DFT results

According to vdW-DF2, Ag1 Te2 Tl1 in I-4m2 has a volume of 35.0 Å³/atom. In the lab, it shows a volume of 29.23 Å³/atom (diffraction).
At the HSE06 level, Rh2 S3 in Pbcn shows a volume of 15.5 Å³/atom. In the lab, Rh2 S3 (Pbcn) shows a volume of 15.54 Å³/atom (diffraction).
At the B3LYP level, B1 Ni1 in Cmcm shows a volume of 8.1 Å³/atom. Experiment gives it a volume of 8.02 Å³/atom (diffraction).
At the PBEsol level, B2 ScRh in Pm-3m shows a volume of 16.2 Å³/atom. In the lab, ScRh (Pm-3m) shows a volume of 16.45 Å³/atom (diffraction).
According to r2SCAN, C6 Cr23 in Fm-3m has a volume of 10.4 Å³/atom. Measurements on it find a volume of 10.41 Å³/atom (diffraction).
According to BEEF-vdW, Ba2 Cu1 O6 Te1 in C2/m (remark: it relaxed far from the starting structure) has a volume of 15.3 Å³/atom. As measured, Ba2 Cu1 O6 Te1 (I4/m) has a volume of 13.50 Å³/atom (diffraction).
At the revTPSS level, Ga4 Mn1 in Im-3m shows a volume of 16.9 Å³/atom.
According to AM05, sulvanite Cu3VS4 in P-43m has a volume of 19.1 Å³/atom. As measured, it has a volume of 19.59 Å³/atom (diffraction).
At the HSEsol level, B2 HfRu in Pm-3m shows a volume of 16.5 Å³/atom. In experiments on it, the volume is 16.90 Å³/atom (diffraction).
According to rev-vdW-DF2, Cu3 Li1 S4 Ti1 in P-43m has a volume of 18.2 Å³/atom.
At the r2SCAN level, A15 Zr3Au in Pm-3n shows a volume of 20.9 Å³/atom. Experimentally, Zr3Au (Pm-3n) has a volume of 20.64 Å³/atom (diffraction).
According to r2SCAN+D3, AgBiP2S6 in P-1 has a volume of 21.8 Å³/atom. In the lab, it shows a volume of 21.67 Å³/atom (293 K, diffraction).
At the revTPSS level, Heusler Co2MnGe shows a volume of 11.3 Å³/atom.
According to r2SCAN+D3, TlAgSe2 in P-31m has a volume of 27.6 Å³/atom. Experiment gives it a volume of 28.01 Å³/atom (diffraction).
According to revPBE+D3, Cs1 O6 Sc1 Se2 in Pnma has a volume of 17.6 Å³/atom. Experiment gives Cs1 O6 Sc1 Se2 (Pnma) a volume of 17.12 Å³/atom (298 K, diffraction).
At the PBE level, Ce2O3 in P-3m1 shows a volume of 15.5 Å³/atom. Measurements on Ce2O3 (P321) find a volume of 15.80 Å³/atom (diffraction).
According to revPBE, t-Na3PS4 has a volume of 23.4 Å³/atom. In the lab, it shows a volume of 21.44 Å³/atom (300 K, diffraction).
At the PBE level, B2 RhAl in Pm-3m shows a volume of 13.5 Å³/atom.
According to r2SCAN, Tl4PbTe3 in I4/mcm has a volume of 33.4 Å³/atom. Experimentally, it has a volume of 31.96 Å³/atom (diffraction).
At the r2SCAN+D3 level, LaAu2Ge2 in I4/mmm shows a volume of 20.6 Å³/atom.
According to rVV10, filled skutterudite CeFe4P12 in Im-3 has a volume of 14.4 Å³/atom.
At the r2SCAN level, BeBr2 in Ibam shows a volume of 28.7 Å³/atom. Measurements on it find a volume of 26.77 Å³/atom (diffraction).
At the B3LYP level, half-Heusler ZrNiSn in F-43m shows a volume of 19.6 Å³/atom. Experiment gives ZrNiSn (F-43m) a volume of 19.04 Å³/atom (diffraction).
At the RPBE level, Na in Im-3m shows a volume of 39.4 Å³/atom. Experiment gives it a volume of 37.71 Å³/atom (5 K, diffraction).